Simulation summary

## GaAl4As3N2 in No. 160
HSE06 hybrid DFT results
density of states within about 0.2 eV of the Fermi level: 0.059 states/eV per atom

## CsZnP in No. 194
SCAN results
hole mass (harmonic mean over directions): 0.215 m_e

## Ti2RuZn in No. 123
DFT (PBEsol) results
elastic constant C13: 130.1 GPa
elastic constant C33: 199.8 GPa
elastic constant C44: 86.54 GPa
Poisson's ratio (Hill average): 0.294
longitudinal speed of sound in a polycrystal: 6.070 km/s
transverse speed of sound in a polycrystal: 3.276 km/s

## BeSe in No. 164, lattice parameters set to BeS values
PBEsol+D3 results
theoretical smallest direct gap: 4.193 eV
expt.: unstrained BeSe (zincblende, F-43m): smallest direct gap = 5.5 eV (direct gap at zone centre)

## CuBO2 in No. 15
MACE-MPA-0+D3(BJ) (machine-learned potential) results
formation energy: -1.59 eV per atom

## BaAuSiGe2 in No. 107
r2SCAN meta-GGA results
density of states within about 0.2 eV of the Fermi level: 0.228 states/eV per atom
Drude plasma energy (mean over directions): 4.951 eV
Drude plasma energy (in the basal plane): 5.791 eV
Drude plasma energy (along c): 2.540 eV
resistivity times mean free path, ρλ (mean over directions): 19.56 10⁻¹⁶ Ω m²
resistivity times mean free path, ρλ (in the basal plane): 14.80 10⁻¹⁶ Ω m²

## ordered HgSe0.2Te0.8 in No. 44
PET-OMat-S (machine-learned potential) results
volume: 35.7 Å³ per atom

## Al4As3Sb in Amm2
DFT (PBEsol) results
electron effective mass: 0.15 electron masses

## BaAgAl2Si in No. 44
DFT (PBEsol) results
remark: doubtful
Drude plasma energy (mean over directions): 3.796 eV
resistivity times mean free path, ρλ (mean over directions): 24.57 10⁻¹⁶ Ω m²

## SrCaNI in No. 164, biaxial ε∥ = -1%, (0001) plane
HSE06 hybrid DFT results
theoretical smallest direct gap: 3.118 eV

## MoSSe in No. 8, biaxial ε∥ = +2.25%, (100) plane
HISS+SOC results
theoretical smallest direct gap: 1.543 eV

## trigonal Se in P3121, -3% biaxial strain in the (10-10) plane
HSE06+D3(BJ) results
theoretical smallest direct gap: 2.207 eV
expt.: unstrained Se (P3221): smallest direct gap = 1.95 eV (at an unstated temperature)

## Na2TeF6 in No. 162
r2SCAN meta-GGA results
formation energy: -2.55 eV per atom

## orthorhombic SrCuO2
r2SCAN meta-GGA results
lattice constant a: 3.597 Å
lattice constant b: 16.12 Å
lattice constant c: 3.931 Å
density: 5.336 g/cm³
mean distance to the nearest neighbour: 2.035 Å
shortest distance from O to its first shell of neighbours: 1.884 Å
expt.: a = 3.57, b = 16.32, c = 3.91 Å (300 K, on the paper's own axes), density = 5.32 g/cm³ (single crystal, X-ray density)

## Au3Sn6BiSb2 in No. 12, -0.75% strain applied along the [001] axis
optB86b-vdW results
density of states within about 0.4 eV of the Fermi level: 0.470 states/eV per atom

## AgRhPt2Al4 in No. 99
DFT (PBEsol) results
remark: without LO-TO splitting
highest zone-center phonon: 363 cm⁻¹